With PBE+D3(BJ), we obtain for MoSSe in P-6m2 a calculated smallest direct gap of 0.857 eV. With PBE+D3(BJ), we obtain for trigonal In3GaSe2S2 in P3m1 (-1.5% (0001) biaxial strain) a calculated smallest direct gap of 0.781 eV. Calculations on orthorhombic Na2TaNbO6 in Pmm2 with DFT-PBE yield a calculated smallest direct gap of 2.158 eV. With DFT-PBE, we obtain for Ba2ZrSnO6 in P4/mmm (on the lattice of Pb2ZrSnO6) a calculated smallest direct gap of 2.338 eV. Experimentally, unstrained BaZr0.5Sn0.5O3 (alloy, Pm-3m) has a band gap of 4.2 eV (UV-vis diffuse reflectance at room temperature). Calculations on monoclinic Cd6SeTe5 in Cm with HSEsol yield a calculated smallest direct gap of 1.335 eV. Calculations on gallium monophosphide with GW (G0W0 from PBE) yield a calculated smallest direct gap of 2.324 eV. Measurements on it find a smallest direct gap of 2.78 eV (E0 end point of the alloy series). With HSE06@PBE, we obtain for orthorhombic ditantalum pentoxide in Pmm2 (uniaxially strained by +1% along [001]) a calculated smallest direct gap of 4.495 eV. Experimentally, unstrained Ta2O5 (Amm2) has a band gap of 4.0 eV (powder, diffuse reflectance). With HSE06@PBE, we obtain for orthorhombic Hf2SnGeO8 in Immm (pressure: 10 GPa) a calculated smallest direct gap of 4.100 eV.